First-principles data

- BaSnF4 (barium tetrafluorostannate) (P4/nmm), with the lattice vectors of PbSnF4: LDA theoretical E$_g$ 3.21 eV
- rhombohedral BiFeO$_3$ (No. 161), uniaxial strain ε = +1% along [0001]: MACE-MPA-0 (machine-learned potential) average volume per atom 13.2 Å³/atom [observed: unstrained BiFeO3 (R3c): volume = 12.36 Å³/atom (296 K, diffraction)]
- alpha-Sn (No. 227): PET-MAD-S 1.6 (machine-learned potential) average volume per atom 35.6 Å³/atom [observed: volume = 34.19 Å³/atom (diffraction)]
- Be$_3$MgS$_2$Te$_2$ (No. 160): r2SCAN electron effective mass m* 0.41 m_e
- intermetallic CoNiAl (No. 156), ε$_{biax}$ = -1.5% in the (10$\bar{1}$0) plane: PBEsol average volume per atom 11.2 Å³/atom
- Al$_3$NP$_2$ (No. 119): PBE ΔH$_f$ -0.66 eV/atom
- scandium gallium aluminum nitride (Sc$_2$GaAl$_3$N$_6$) (No. 8), ε$_{biax}$ = +2% in the (100) plane: PBE cell parameter a 9.465 angstrom, b 4.415 angstrom, c-axis length 6.134 angstrom, density 4.430 g/cc, ⟨d$_{NN}$⟩ 2.081 angstrom, minimum distance from Al to its nearest neighbors 2.013 angstrom
- chromium niobium carbide (Cr$_2$Nb$_4$C$_3$) (No. 164), using the Ta$_2$Nb$_4$C$_3$ cell parameters: PBE ⟨d$_{NN}$⟩ 2.142 angstrom, average nearest-neighbor distance at the 3-coordinate Cr site 2.049 angstrom
- PHF$_2$ (No. 19), (001) in-plane biaxial strain of +2%, no out-of-plane cell relaxation: r2SCAN+D3(BJ) strain-induced change in total energy -0.241 meV/atom, mean in-plane stress σ$_∥$ (positive = tensile) 0.574 GPa
- WSiC$_2$ (No. 160): LDA density of states within about 0.2 eV of the Fermi energy 0.390 states/eV per atom, mean carrier speed at the Fermi energy 3.427 10⁵ m/s
- intermetallic MnFeCo$_6$ (No. 123): MACE-MPA-0 (machine-learned potential) polycrystalline shear modulus in the Voigt-Reuss-Hill approximation 63.86 GPa, polycrystalline Young's modulus (Hill) 166.9 GPa, elastic stiffness coefficient c$_{11}$ 183.5 GPa, elastic stiffness coefficient c$_{12}$ 124.5 GPa, elastic stiffness coefficient c$_{13}$ 127.0 GPa, elastic stiffness coefficient c$_{33}$ 174.4 GPa
- H$_4$MnO$_2$Cl$_2$ (No. 12): PBE (remark: not the ground state) theoretical E$_g$ 2.01 eV
- HfSiC$_2$ (No. 156), ε$_{biax}$ = -1% in the (11$\bar{2}$0) plane: PET-MAD-S 1.6 (machine-learned potential) strain-induced change in total energy 3.057 meV/atom, mean in-plane stress σ$_∥$ (positive = tensile) -3.774 GPa
- Ti$_2$CS$_2$ (No. 139), using the Hf$_2$CS$_2$ cell parameters: rVV10 density of states within about 0.2 eV of the Fermi energy 0.581 states/eV per atom
- MgGeTe$_3$ (No. 6), ε$_{biax}$ = +2.4% in the (001) plane: rev-vdW-DF2 strain-induced change in total energy 5.076 meV/atom, mean in-plane stress σ$_∥$ (positive = tensile) 1.092 GPa
- indium copper oxide (InCu$_3$O$_2$) (No. 3), uniaxially strained by +2.4% along [100], zero transverse strain: PET-MAD-S 1.6 (machine-learned potential) strain-induced change in total energy 2.573 meV/atom, tension-positive uniaxial stress 2.196 GPa
- SnSi5C6 (P3m1), +0.8% uniaxial strain along [0001]: MACE-MPA-0+D3(BJ) (machine-learned potential) average volume per atom 11.3 Å³/atom
- InB$_3$N$_3$P (No. 25): HSE06@PBE (remark: doubtful: the step to a band edge, which was taken from another method's bands, may not hold here) theoretical E$_g$ 1.43 eV
- YInAl2N4 (Cm), on the lattice of YInGa2N4: PBE ⟨d$_{NN}$⟩ 2.089 angstrom, average nearest-neighbor distance at the 5-coordinate Al site 2.141 angstrom
- ordered Ge$_{0.5}$Si$_{0.5}$O$_2$ (No. 20), uniaxially strained by +2% along [001], zero transverse strain: PBE ⟨d$_{NN}$⟩ 1.656 angstrom, minimum distance from Si to its nearest neighbors 1.635 angstrom, longest center-to-vertex distance in the Si coordination polyhedron 1.638 angstrom
- Sr$_2$NbZrS$_2$O$_4$ (No. 87): LDA density of states at the Fermi level 0.195 states/eV per atom
- GaAlPBi (No. 25), using the GaAlPSb cell parameters: PBEsol K$_0$ 71 GPa
- MnMg2S3 (I-4m2): PBEsol (remark: doubtful) electron effective mass m* 2.25 m_e
- lead magnesium oxide (Pb$_3$MgO$_4$) (No. 123): SevenNet-0 (machine-learned potential) wavenumber of the lowest-lying optical phonon at the Brillouin zone centre (negative if imaginary) -178.2 cm-1